Simulation summary

In experiments on Bi (phase not stated), the mean surface energy is 0.501 J/m² (509 to 518 K).
Q: What does DFT (LDA) give for the (0001) surface of rhombohedral Bi (R-3m) (15.3 Å film)?
A: The surface energy is 0.36 J/m2.

Task: estimate the revPBE result for Cd substituting for Cu in Ca2CuGe (Amm2) (25% Cd).
Answer: mean density of states in a window of roughly ±0.4 eV centred on E_F 0.634 states/eV per atom

Experiment gives GeSe (orthorhombic layered, Pnma) an ionisation energy of 5.48 eV (XPS).
Q: What does DFT (PBEsol) give for a rhombohedral GeSe(11-20) slab (film thickness 3.9 Å)?
A: The VBM depth below vacuum is 4.88 eV.

Q: What does DFT (PBEsol) give for a neutral Ga antisite on the Li site (Ga_Li) (next to 8 Ga and 6 Li) in Li3Ga2 (R-3m) (supercell size: 35 atoms, chemical potential limit: Ga-rich)?
A: The energy of formation is 0.21 eV.

Q: What does MACE-MPA-0 (machine-learned potential) give for a neutral N monovacancy (V_N) (site 2 of 2) in β-Si3N4 (P6_3/m) (supercell size: 28 atoms, chemical potential limit: N-rich)?
A: The energy of formation is 4.57 eV.

Q: What does vdW-DF-cx give for BaSrTi2O6 (Amm2)?
A: The average volume per atom is 12.3 A^3/atom.

Task: estimate the DFT (PBEsol) result for the (11-20) surface of Cd2NF (R-3m) (6.9 Å film).
Answer: nearest-neighbor distance averaged over all atoms 2.253 angstrom, vertical distance between the film's topmost and bottommost nuclei 5.072 angstrom and closest atom–atom distance 2.167 angstrom

Q: What does MACE-MPA-0 (machine-learned potential) give for a neutral As monovacancy (V_As) (site 6 of 6) in In2Ga3AlAs6 (Cm) (36-atom supercell, referenced to the pure elements)?
A: The energy of formation is 3.43 eV.

Q: What does DFT (PBEsol) give for an α2-Ti3Ga(0001) slab (film thickness 6.9 Å)?
A: The surface energy is 2.17 J/m2.

Experiment gives undoped PbTe (Fm-3m) a band gap of 0.29 eV (bulk).
Q: What does mBJ give for a neutral Pb-on-Te antisite in rock-salt PbTe (Fm-3m) (32-atom cell)?
A: The calculated max. energy gap near E_F is 0.433 eV and the calculated electronic gap between occupied and empty levels is 0.000 eV.

Q: What does RPBE give for a film with its surfaces parallel to the (100) planes of Al2O3 (approximately 12 Å thick, with Ga on the outermost Al sites)?
A: The CBM depth below vacuum is 3.15 eV.

Q: What does DFT (PBEsol) give for Ca substituting for K in CsKH2F4 (I422) (1 in 4)?
A: The substitution energy is 0.78 eV.